DFT results

| Formula | Symmetry | System | Method | Remark | Result | measured |
|---|---|---|---|---|---|---|
| Hf4Te5 | Pmmn | - | r2SCAN+rVV10 | - | formation energy -0.77 eV per atom | - |
| CuSbSe | Pmn2_1 | - | r2SCAN | - | magnetic moment 0.00 μB per atom | - |
| KBa4Hf5N10 | P4/n | neutral vacant nitrogen site, N-rich growth conditions | r2SCAN | - | formation energy 0.26 eV | - |
| LiMg3IrPtGa2 | P-3m1 | (0001) face | RPBE | on (0001), next to Pt | barrier to splitting gaseous H2 in RPBE 0.82 eV; transition-state energy for splitting H2 in RPBE 0.82 eV; energy of H2's fragments side by side in RPBE 0.28 eV | - |
| Mg2S2Cl3 | P-1 | - | r2SCAN | - | shear modulus 10 GPa; Young's modulus 25 GPa | - |
| ZrAsP | C2/m | (20-1) face | r2SCAN | - | surface energy 0.84 J/m² | - |
| HgSc2HfS6 | C2/m | - | r2SCAN | - | calculated band gap 1.76 eV | - |
| KZnF3 (potassium zinc trifluoride) | P6_3/mmc | - | r2SCAN | - | density 3.90 g/cm³; energy above competing phases 21 meV/atom; cohesive energy 3.81 eV/atom | KZnF3 (cubic perovskite, Pm-3m): density 4.024 g/cm³ (295 K, X-ray density) |
| NaCl-type lanthanum monophosphide | - | - | the study of doping limits (r2SCAN, against HSE06's band edges) | - | p-type doping limit above the valence-band top -0.42 eV; n-type doping limit below the conduction-band bottom -2.59 eV | - |
| Sr3GeSe3S | R3m | - | r2SCAN+rVV10 | - | binding energy of a hydrogen-like donor 30.0 meV; orbital radius of a hydrogen-like donor 20.2 Å; static permittivity that screens a point charge 11.9 | - |
| LaAcN2 | Pmn2_1 | - | r2SCAN+rVV10 | - | volume 19.9 Å³ per atom | - |
| Ga7Te10 | R32 | - | HSE06 | - | calculated least direct gap 1.62 eV | - |
| ZrCl2 (zirconium(II) chloride) | P6_3/mmc | - | HSE06+D3 | - | calculated band gap 1.32 eV | - |
| PbHfO3 (lead hafnium oxide) | Pnma | - | HSE06 | - | calculated band gap 3.12 eV | PbHfO3 (perovskite, Pbam): band gap 3.4 eV (optical measurement) |
| Tb3Mg2B4 | P-3m1 | - | r2SCAN+rVV10 | - | volume 16.8 Å³ per atom | - |
| MgTe (magnesium telluride) | P6_3/mmc | - | r2SCAN+rVV10 | - | formation energy -1.00 eV per atom | MgTe (phase not stated): formation enthalpy -209.3 kJ/mol (298.15 K) |
| Cs2BaZn4Ga4Sb8O32 | P-4 | - | r2SCAN | - | calculated band gap 2.35 eV | - |
| GdSc22TiTe12S24 | Pm | - | r2SCAN+rVV10 | - | bulk modulus 56 GPa | - |
| Ca24Mg7PtO32 | Fmmm | - | PBE0 | - | density 3.73 g/cm³; energy above competing phases 102 meV/atom | - |
| ordered Sn0.5Si0.5OF2 | Cmme | - | r2SCAN+rVV10 | - | volume 19.1 Å³ per atom | - |
| Sc4ZrN4 | C2/m | - | r2SCAN | - | density 4.65 g/cm³; energy above competing phases 18 meV/atom; cohesive energy 6.48 eV/atom; states at Fermi level 0.24 per eV per atom | - |
| Sc5AsS6 | P1 | elements: metals | r2SCAN | another defect is cheaper | energy of the cheapest swap of two unlike atoms 4.62 eV | - |
| AmTe (americium monotelluride) | Fm-3m | - | r2SCAN | - | shear modulus 26 GPa; Young's modulus 64 GPa | - |
| NaSr15Ir8Ta8O48 | I-4 | (101) face | r2SCAN | - | surface energy 1.57 J/m² | - |
| BaPa2P4 | I-42d | - | PBEsol | - | volume 22.0 Å³ per atom | - |
| CdIn2SnP4 | I-42m | - | r2SCAN | - | electronic permittivity by r2SCAN 10.08 | - |
| PtHg2 | P4/mmm | - | r2SCAN | - | bulk modulus 100 GPa | - |
| Na8GdGa6Ge5O24(CH4)(BH4) | P2 | - | HSE06 | - | calculated least direct gap 4.67 eV | - |
| La2Y5Hf6N15 | Cm | - | r2SCAN | - | density 8.64 g/cm³; energy above competing phases 21 meV/atom; cohesive energy 6.84 eV/atom | - |
| AgO (argentic oxide) | I4_1/a | (110) face | r2SCAN | - | surface energy 0.83 J/m² | - |
| ScGe4Te2 | P-3m1 | (0001) face | r2SCAN | - | surface energy 0.05 J/m² | - |
| KLi2Ba2F7 | I4/mmm | - | r2SCAN+rVV10 | - | magnetic moment 0.00 μB per atom | - |